## GaPt in P63/mmc, no. 194
r²SCAN results
formation energy per atom: -0.7 eV per atom
experiment: GaPt (P213): formation enthalpy = -115 kJ/mol (give or take 0.024, by direct synthesis calorimetry)

## Zr3SiO8 in I-42m, no. 121, compare: elements
DFT-LDA results
DFT-LDA atomic volume: 10.36 A^3/atom
energy of formation ΔEf (DFT-LDA): -3.639 eV per atom

## Al5CuTe8 in P-42m, no. 111
HSE06+D3 results
calculated smallest direct band-gap energy Eg,dir: 1.65 eV
calculated Eg^SOC: 1.45 eV
volumetric mass density: 5.05 g/cc
energy above the lowest-energy combination of other phases: 8 meV/atom

## RhTm3Ge2 in Pnma, no. 62
r²SCAN results
remark: 4f moments left out; the magnetic order is undecided
maximum local magnetic moment: 0.04 Bohr magnetons
magnetization: 0.03 T
abs((N_↑ − N_↓)/(N_↑ + N_↓)) at EF: 41 %

## Sn3AuBa in I4mm, no. 107
DFT-LDA results
magnetic moment per atom: 0.0 μ_B/atom

## BiRbTe2 in R-3m, no. 166
r2SCAN+rVV10 results
formation energy per atom: -0.7 eV per atom

## Ag2BaO2 in I41/amd, no. 141
r2SCANh results
magnetic moment per atom: 0.0 μ_B/atom

## Cs3GeSe3 in C2/m, no. 12
r²SCAN results
average volume per atom: 40 A^3/atom
experiment: Cs3GeSe3 (C2/c): volume = 37.58 Å³/atom (293 K, diffraction)

## (041)-oriented Al2NiGd surface in Cmcm, no. 63
r²SCAN results
γ_surf: 1.5 J m-2

## GaMg2AgS4 in I-42m, no. 121
G₀W₀@r2SCAN (with r2SCAN's spin-orbit coupling added) results
smallest direct bandgap in single-shot GW (G₀W₀) with spin–orbit effects: 3.83 eV
lowest direct bandgap relative to the fundamental bandgap (one-shot GW with spin-orbit interaction): 0.10 eV

## (211)-oriented Ga2Nb4C surface in F-43m, no. 216
r²SCAN results
γ_surf: 2.3 J m-2

## AgYBaSe3 in Cmcm, no. 63
r2SCAN+rVV10 results
magnetic moment per atom: 0.0 μ_B/atom

## (110)-oriented Tl9Ir4Nd11 surface in Cmmm, no. 65
r²SCAN results
γ_surf: 0.8 J m-2

## ZrPbTl2S4 in C2/c, no. 15
G0W0 with spin-orbit coupling results
calculated band gap Eg: 1.5 eV

## MnWO4 in P2/c, (010) surface
r2SCAN+U+rVV10 results
ionization energy: 6.0 eV

## MgSnAs2O8 in C2/m, no. 12
HSE06 with spin-orbit coupling where it matters, at 300 K results
n-type DOS effective mass md* at the HSE06 level: 0.40 m₀

## Ga8Rh4Zr3 in Fm-3m, no. 225
r²SCAN results
magnetic moment per atom: 0.0 μ_B/atom

## (010)-oriented BeZn2O3 surface in Cmc21, no. 36
r2SCAN+rVV10 results
ionization energy: 6.4 eV

## (101)-oriented Cd2KGe2 surface in I4/mmm, no. 139, another cut
r²SCAN results
γ_surf: 0.6 J m-2

## VInCl3 in R-3, no. 148
r2SCAN+rVV10 results
incompressibility: 18 GPa

## Ho3Cu2Ga3 in Cmcm
r²SCAN results
volumetric mass density: 8.82 g/cc
energy above the lowest-energy combination of other phases: 16 meV/atom
DOS at the Fermi level: 0.52 per eV per atom

## vysotskite (PdS) in P42/m, no. 84, Ge_Pd center
r2SCAN, against HSE06's band edges results
ionisation energy of the defect's deepest level with respect to the closer band edge: 0.07 eV

## CdKP in P4/nmm, no. 129
HSE results
calculated smallest direct band-gap energy Eg,dir: 1.29 eV
calculated Eg^SOC: 1.25 eV

## PbBe15Se8S8 in Fmm2
r²SCAN results
r2SCAN electronic dielectric constant: 5.70